Simulation summary

Ba2MgO3 (Immm, No. 71) by DFT-r2SCAN => calculated smallest direct gap 2.18 eV
KCu3S2 (P-3m1, No. 164) by DFT-HSE06 => calculated smallest direct gap 2.58 eV [experimental value: KCu3S2 (C2/m): band gap 1.46 eV (powder, UV-vis absorption)]
γ-LiAlO2 by DFT-r2SCAN => calculated smallest direct gap 5.50 eV
NaLiCO3 (P-62m) by DFT-HSE06 => calculated smallest direct gap 6.32 eV
Ar4CsKTe (P-6m2, No. 187) by DFT-r2SCAN => calculated smallest direct gap 2.22 eV
bct Si (I4/mmm, No. 139) by DFT-r2SCAN => calculated smallest direct gap 0.57 eV [experimental value: Si (Fd-3m): smallest direct gap 3.4 eV (300 K)]
CsInSe2 (C2, No. 5) by DFT-PBE => calculated smallest direct gap 1.31 eV
LaOBr (P4/nmm, No. 129) by HSEsol => calculated smallest direct gap 5.08 eV, crystal density 6.25 g/cm3 [experimental value: optical gap 5.35 eV (powder, diffuse reflectance edge), density 6.11 g/cm³ (PbFCl type, X-ray density from lattice constants, X-ray diffraction)]
Cs3GaF6 (Fm-3m) by DFT-PBE => calculated smallest direct gap 5.87 eV
Li2Mn3Sb2O12 (R-3) by DFT-r2SCAN => calculated smallest direct gap 1.06 eV
Zn3Al2Te6 (P1, No. 1) by HSEsol => calculated smallest direct gap 2.25 eV, crystal density 5.25 g/cm3, ΔE vs. competing phases 19 meV per atom
TlSr2Ta3O11 (P6_3/m, No. 176) by DFT-HSE06 => calculated smallest direct gap 4.56 eV, crystal density 8.48 g/cm3
Ba4I3ClF4 (P4mm, No. 99) by DFT-r2SCAN => calculated smallest direct gap 4.34 eV
PtBr2 (R-3m, No. 166) by HSE06+D3 => calculated smallest direct gap 2.63 eV, crystal density 7.56 g/cm3 [experimental value: PtBr2 (phase not stated): density 6.65 g/cm³ (298 K)]
Rb3CuAg2Sb2 (C2/m, No. 12) by DFT-r2SCAN => calculated smallest direct gap 1.61 eV
Tl2MgSnS4 (I-42m, No. 121) by DFT-HSE06 => calculated smallest direct gap 1.45 eV
Li2MnOS (I4/mmm, No. 139) by DFT-r2SCAN => calculated smallest direct gap 1.64 eV
RbBaVS4 (P2_1/m, No. 11) by DFT-PBE => calculated smallest direct gap 1.61 eV
Bi2HgF8 (R-3m, No. 166) by DFT-HSE06 => calculated smallest direct gap 5.21 eV
TlCuThSe3 (Cmcm, No. 63) by DFT-HSE06 => calculated smallest direct gap 2.62 eV, crystal density 7.26 g/cm3, ΔE vs. competing phases -66 meV per atom
Sr2MgF6 (P-3m1, No. 164) by DFT-HSE06 => calculated smallest direct gap 9.41 eV, crystal density 4.55 g/cm3, ΔE vs. competing phases 95 meV per atom
LiAlTe2 (P4_12_12, No. 92) by DFT-HSE06 => calculated smallest direct gap 3.27 eV
BaCdSi4S10 (I-4, No. 82) by DFT-HSE06 => calculated smallest direct gap 4.08 eV
CaZnOS (R3m, No. 160) by r²SCANh => calculated smallest direct gap 3.70 eV, crystal density 3.61 g/cm3 [experimental value: CaZnOS (hexagonal, P63mc): band gap 3.7 eV, density 3.66 g/cm³ (calculated from lattice parameters)]
BiAlO3 (R-3, No. 148) by DFT-HSE06 => calculated smallest direct gap 4.50 eV
(NH4)2B4O7·H2O (Cc, No. 9) by DFT-HSE06 => calculated smallest direct gap 5.60 eV
BaMg(BO3)F (P-6c2, No. 188) by DFT-HSE06 => calculated smallest direct gap 6.11 eV, crystal density 4.20 g/cm3, ΔE vs. competing phases 2 meV per atom
PbMgO3 (R3c) by DFT-HSE06 => calculated smallest direct gap 2.10 eV
Be2SeS (I-42d, No. 122) by DFT-HSE06 => calculated smallest direct gap 3.67 eV, crystal density 3.43 g/cm3, ΔE vs. competing phases 10 meV per atom
(SBr2)(POBr3) (P-1, No. 2) by r²SCAN+D4 => calculated smallest direct gap 1.53 eV
YInSe2 (Amm2, No. 38) by HSEsol => calculated smallest direct gap 0.36 eV, crystal density 6.44 g/cm3
SrIF (P4/nmm) by DFT-HSE06 => calculated smallest direct gap 5.46 eV, calculated band gap with SOC 5.11 eV, crystal density 4.43 g/cm3, ΔE vs. competing phases -26 meV per atom